Simulation summary

rVV10 gives B1 Cl5 Ge1 H3 N1 Si1 (P2₁/m, #11) (at p = 3 GPa) a calculated minimum direct band gap of 4.658 eV.

EAM (force field) predicts that Au3Cu (Pm-3m) (+2% biaxial strain in the (111) plane) has a V/N of 15.6 Å3/atom. In the lab, unstrained Au3Cu (Pm-3m) shows a volume of 15.76 Å³/atom (diffraction).

HSE06 gives Cr1 Mg3 O6 (R3, #146) (with the lattice vectors of Mg₃MoO₆) a calculated Eg of 2.08 eV.

PET-OMat-S (machine-learned potential) predicts that Np1 Sb2 (P4/nmm, #129) (remark: not the ground state) has a V/N of 26.9 Å3/atom.

LDA predicts that Al4 Cr3 (I4/mmm, #139) (ε_biax = -1.6% in the (001) plane) has a magnetic moment per atom of 0.25 μB per atom.

PET-OMat-S (machine-learned potential) predicts that Ir1 Mn1 Mo1 Ta1 (F-43m, #216) (remark: without LO-TO splitting) has an ω_max(Γ) of 192 cm⁻¹.

N12 predicts that Pd1 Rh5 (P-3m1, #164) has a formation energy of 0.02 eV atom⁻¹.

CHGNet 0.3.0 (machine-learned potential) predicts that Pb2Mg6Se4Te3S (Fmm2) (-1% biaxial strain in the (001) plane) has a V/N of 31.7 Å3/atom.

HSE06 gives K2NiF4-type Ca2GeO4 (I4/mmm) (+1.5% biaxial strain in the (001) plane) a calculated minimum direct band gap of 5.468 eV, a hole effective mass (harmonic mean over directions) of 1.249 m0, a total energy per atom referenced to zero strain of 3.711 meV atom⁻¹ and an average of the two in-plane principal stresses (tension taken as positive) of 3.571 GPa.

HSE06@PBE predicts that ordered InP₀.₆As₀.₄ (C2, #5) has a calculated minimum direct band gap of 0.807 eV. In experiments on InP0.6As0.4 (alloy, F-43m), the band gap is 0.93 eV (film, 4 K, photoluminescence).

PBEsol predicts that Zn6S3Se2Te (R3m) (remark: doubtful: the gap is so narrow that the bands may be inverted) has a conduction-band effective mass of 0.11 m0.

PBEsol predicts that BaHfP2O8 (P-3m1) has a conduction-band effective mass of 0.68 m0.

GFN1-xTB (tight binding) gives C6 Ti5 V1 (C2/m, #12) (ε_biax = +1.5% in the (100) plane) a total energy per atom referenced to zero strain of 6.109 meV atom⁻¹ and an average of the two in-plane principal stresses (tension taken as positive) of 6.569 GPa.

PBEsol gives In2 Mg1 Te4 (Ama2, #40) a V/N of 34.6 Å3/atom.

PBEsol predicts that Al1 Au2 Ga1 O4 (R-3m, #166) (with the lattice vectors of Ag₂AlGaO₄) has a bulk modulus of 188 GPa.

HSE06 gives Co1 Ga1 Ni1 Ta1 (P4/nmm, #129) a near-Fermi-level density of states (DOS, window half-width ≈ 0.4 eV) of 0.287 states/eV per atom, a spin polarization near the Fermi level of -25.68 % and a highest spin moment of any atom of 1.607 μ_B.